First-principles data

strontiofluorite (SrF2), at p = 12 GPa by PET-OMAD-S (machine-learned potential) → incompressibility 127 GPa; vs lab value: SrF2 (Fm-3m): bulk modulus 71.4 GPa (at 298 K, by ultrasonic pulse superposition, on a single crystal)
TaMo2 (P-3m1) by PET-OMat-S (machine-learned potential) → incompressibility 232 GPa
Rb2O6IBr (#160) by PET-OMAD-S (machine-learned potential) → incompressibility 20 GPa
AgI (#216) by DFT-PBEsol → incompressibility 35 GPa; vs lab value: bulk modulus 24.3 GPa (cubic ZnS type, mean cation polyhedral modulus, equals crystal's by symmetry)
InP, at p = 6 GPa by DFT (LDA) → incompressibility 97 GPa; vs lab value: InP (zincblende, F-43m) at ambient pressure: bulk modulus 71.1 GPa (300 K, derived from measured elastic constants, ultrasonic wave velocity)
beta-cristobalite SiO2 (#122) by DFT-PBEsol → incompressibility 23 GPa; vs lab value: SiO2 (rutile type, P42/mnm): bulk modulus 313 GPa (single crystal, single-crystal XRD compression)
pyrite-type OsTe2 by PET-OMAD-S (machine-learned potential) → incompressibility 132 GPa
ordered CuI0.75Br0.25 (#215) by PET-OMAD-S (machine-learned potential) → incompressibility 49 GPa